Calculated properties

We ran r2SCAN+rVV10 on Cu2Pt2Ti (#139) and found that its density of states N(E) averaged over approximately EF ± 0.2 eV is 0.592 states/eV per atom.
When CFe2Ga2Y (#123) is calculated with DFT-r2SCAN, the lowest optical-branch frequency at the BZ center (negative for an imaginary mode) is 133.7 cm-1.
When Sc2Co3Ga (R-3m) is calculated with DFT-PBEsol, the density of states N(E) averaged over approximately EF ± 0.2 eV is 1.220 states/eV per atom, the VRH shear modulus G is 64.59 GPa, the aggregate Young's modulus Y (VRH) is 170.4 GPa, the elastic stiffness constant C11 is 261.1 GPa, the elastic stiffness constant C12 is 92.37 GPa and the elastic stiffness constant C13 is 112.6 GPa.
We ran GAM on C4Si3Ti (#156) (uniaxial strain ∥ [1-100]: +0.8%) and found that its strain energy per atom is 0.766 meV per atom and its stress along the uniaxial loading direction (positive for tension) is 3.105 GPa.
We ran DFT-r2SCAN on CuIrV2 (#123) and found that its basal-plane ρλ is 4.792 10⁻¹⁶ Ω m² and its bulk resistivity × MFP, c direction is 10.68 10⁻¹⁶ Ω m².
When As7Ga2In5 (#119) is calculated with r2SCAN+D3(BJ), the average volume per atom is 26.4 Å³ per atom.
We ran PET-OMat-S (machine-learned potential) on S2SeY2 (#15) and found that its VRH shear modulus G is 29.62 GPa, its aggregate Young's modulus Y (VRH) is 74.12 GPa, its ω_max(Γ) of the simulation cell is 296.1 cm-1, its mixing enthalpy with respect to C2/c Y2Se3 and C2/c Y2S3 is -8.033 meV per atom, its Hill-averaged Poisson ratio is 0.251 and its aggregate compressional wave velocity VP is 4.778 km/s.
When Cl6Rb3Y (#148) is calculated with DFT (LDA), the electron effective mass m* is 0.50 m₀.
When La4O4STe (#65) ((100)-plane biaxial strain: +1.6%) is calculated with r2SCAN+D4, the average volume per atom is 21.5 Å³ per atom.
When Hg5S2SeTe2 (#160) is calculated with DFT-PBEsol, the theoretical bandgap energy is 0.00 eV.
We ran PBEsol+DMFT on C4NbTa2W (#65) and found that its largest lasting magnetic moment of any d shell in the paramagnetic regime is 0.072 μB, its largest instantaneous d-shell magnetic moment is 1.651 μB and its quasiparticle mass enhancement is 1.019.
When BiIn3Se6 (#6) (constrained to the BiSb3Se6 lattice) is calculated with HSE06+D3(BJ), the theoretical bandgap energy is 1.03 eV.
When Ca4NPTe (#63) is calculated with HISS, the theoretical bandgap energy is 1.93 eV.
We ran DFT-r2SCAN on BaZrN2 (I-42d) and found that its ρ is 5.480 g cm⁻³, its mean nearest-neighbour (NN) spacing is 2.250 angstrom, its a-axis length is 6.006 angstrom, its c-axis length is 8.622 angstrom and its shortest interatomic distance involving Zr is 2.079 angstrom.
We ran DFT-PBEsol on Ga3BNSb3 (Amm2) (on the lattice of Ga3BNAs3) and found that its mean nearest-neighbour (NN) spacing is 2.021 angstrom and its average first-shell bond length around the Sb site is 2.138 angstrom.
We ran HISS+SOC on BeCdS4Zn2 (#156) and found that its theoretical smallest valence-to-conduction band gap at the same k-point is 3.425 eV.
Experiment gives YInO3 (P63cm) at ambient pressure a band gap of 3.8 eV (powder, diffuse reflectance edge). When orthorhombic perovskite yttrium indium oxide (at 4.5 GPa) is calculated with HISS+SOC, the theoretical bandgap energy is 5.54 eV.
When AuCa2Cu (#123) is calculated with r2SCAN+SOC, the density of states N(E) averaged over approximately EF ± 0.2 eV is 0.647 states/eV per atom and the mean carrier speed at the Fermi energy is 5.903 10⁵ m/s.
Experimentally, GaAs0.8P0.2 (alloy, F-43m) has a band gap of 1.67 eV (polycrystal, 1e+17 carriers per cm³, 300 K, direct, electroreflectance). We ran DFT-HSE06 on ordered GaAs0.8P0.2 (#44) and found that its theoretical smallest valence-to-conduction band gap at the same k-point is 1.628 eV.
When AuTa (#129) (uniaxial strain ∥ [100]: +2.4%) is calculated with MN12-L, the theoretical bandgap energy is 0.00 eV.
We ran DFT (LDA) on MnRh2Al3 (P4/mmm) (+0.75% biaxial strain in the (001) plane) and found that its average volume per atom is 12.7 Å³ per atom.
We ran DFT-HSE06 on IrPt3Rh4 (#166) (at 1.5 GPa) and found that its theoretical bandgap energy is 0.00 eV.
We ran HSE12s on AuCuMgSc (#216) and found that its density of states N(E) averaged over approximately EF ± 0.2 eV is 0.503 states/eV per atom and its mean carrier speed at the Fermi energy is 6.771 10⁵ m/s.
We ran DFT-HSE06 on MgBe3S2Te2 (Amm2) and found that its formation energy per atom is -0.79 eV/atom.